Calculated properties

GGA-PBEsol gives NpPd3 in P63/mmc a magnetization M of 0.83 Bohr magnetons per atom. DFT-LDA gives Sc4CoCu3 in P4/mmm (-1.2% biaxial strain in the (001) plane) (remark: doubtful) a magnetization M of 0.01 Bohr magnetons per atom. HSE12s predicts that Mn2HfMoO8 in Cmmm has a magnetization M of 0.67 Bohr magnetons per atom. HSE06 hybrid DFT gives Cr2Te2ClI in Pmm2 (on the lattice of Cr2Se2ClI) a magnetization M of 1.01 Bohr magnetons per atom. GGA-PBEsol predicts that HfMnCoRh in F-43m (+1% uniaxial strain along [001]) has a magnetization M of 1.22 Bohr magnetons per atom. optB86b-vdW predicts that MnCo3 in R-3m has a magnetization M of 1.70 Bohr magnetons per atom. In the lab, Co0.75Mn0.25 (alloy, Fm-3m) shows a saturation moment per atom of 0.5 μB (magnetisation). GGA-PBEsol predicts that Ir7Ni in Fm-3m (+3% uniaxial strain along [110], other dimensions held) has a magnetization M of 0.26 Bohr magnetons per atom. DFT-LDA gives RhMn in Pm-3m a magnetization M of 1.98 Bohr magnetons per atom. r2SCAN meta-GGA predicts that Mn6FeInO2 in Fm-3m (-3.6% biaxial strain in the (001) plane, other dimensions held) has a magnetization M of 2.37 Bohr magnetons per atom. r2SCAN+D3(BJ) gives Zr2WVS8 in Pmm2 a magnetization M of 0.09 Bohr magnetons per atom. PBEsol+SOC predicts that ScNi2TaO6 in R3 has a magnetization M of 0.00 Bohr magnetons per atom. GGA-PBEsol gives GdHfN2 in R-3m a magnetization M of 1.71 Bohr magnetons per atom. OFR2 gives BaIrPtO6 in P312 a magnetization M of 0.30 Bohr magnetons per atom. r2SCAN meta-GGA predicts that Mn13Fe3 in Amm2 has a magnetization M of 3.60 Bohr magnetons per atom. r2SCAN meta-GGA gives H4FeO2Br2 in C2/m (spins up-down-up-down) a magnetization M of 0.00 Bohr magnetons per atom. LAK predicts that MoCu3S4 in P-43m has a magnetization M of 0.12 Bohr magnetons per atom.